Calculated properties

r²SCAN+U predicts that AsCaMn2O4 (C2, no. 5) has a gap slope with pressure of -19.0 meV/GPa, a theoretical gap slope with log volume of 1.57 eV, a theoretical least direct gap slope with log volume of 0.72 eV and a log moment slope with log volume of 0.09. r²SCAN+U predicts that MnO4Sb (I4_1md, no. 109) has a gap slope with pressure of -1.3 meV/GPa and a theoretical gap slope with log volume of 0.26 eV. r²SCAN predicts that F3Sr (Cmcm, no. 63) has a gap slope with pressure of 6.4 meV/GPa, a theoretical gap slope with log volume of -0.39 eV, a theoretical least direct gap slope with log volume of -0.09 eV and a log moment slope with log volume of 0.04. r²SCAN gives lithium iridate (C2/c, no. 15) a gap slope with pressure of 2.5 meV/GPa, a theoretical gap slope with log volume of -0.34 eV, a theoretical least direct gap slope with log volume of -1.06 eV and a hydrostatic bulk modulus of 135 GPa. As measured, Li2IrO3 (C2/m) has a bulk modulus of 106 GPa (single crystal, synchrotron single-crystal XRD to 3.8 GPa).